| compound | symmetry | system | method | volume [Å³/atom] | experiment |
|---|---|---|---|---|---|
| ordered Ge1.5Si1.5N4 | P-6 | - | MACE-MPA-0 (machine-learned potential) | 11.6 | - |
| Pd1 Pt3 Si4 | Pm | -1.6% biaxial strain in the (001) plane | PET-OMat-S (machine-learned potential) | 15.0 | - |
| cubic perovskite cesium cadmium fluoride | Pm-3m | - | PET-MAD-S 1.6 (machine-learned potential) | 17.9 | - |
| rock-salt scandium nitride | - | - | WC | 11.1 | volume 11.39 Å³/atom (diffraction) |
| TeMoO6 | P4/mbm | - | MACE-MPA-0 (machine-learned potential) | 13.5 | - |
| Al1 Ga2 P3 | P3m1 | - | DFT-PBEsol | 20.6 | - |
| ordered Mg0.5Zn0.5S0.75Se0.25 | P3m1 | - | DFT-PBEsol | 21.7 | - |
| BaSrSb4O12 | P2/m | -1.5% biaxial strain in the (001) plane | MACE-MPA-0 (machine-learned potential) | 15.5 | - |
| O6 Sn1 Ti1 Y2 | R32 | - | PW91 | 15.0 | - |
| NbTi3O8 | P2/m | - | DFT-r2SCAN | 10.8 | - |
| Se8 Sn3 Ti1 | P-3m1 | - | PBE+D3(BJ) | 24.4 | - |
| NaCl-type tin telluride | - | +1.6% uniaxial strain along [110] | DFT-r2SCAN | 32.5 | unstrained SnTe (Fm-3m): volume 31.55 Å³/atom (diffraction) |
| Ca1 Cs1 F6 V1 | Imma | - | PBE+U | 18.9 | - |
| magnesium oxide | F-43m | - | DFT-PBE | 12.3 | MgO (Fm-3m): volume 9.35 Å³/atom (300 K, diffraction) |
| Fe3 Pd1 | P-3m1 | - | EAM (force field) | 12.8 | Fe3 Pd1 (Pm-3m): volume 13.91 Å³/atom (diffraction) |
| N2 Sr1 Zn2 | P-3m1 | - | DFT-r2SCAN | 13.5 | - |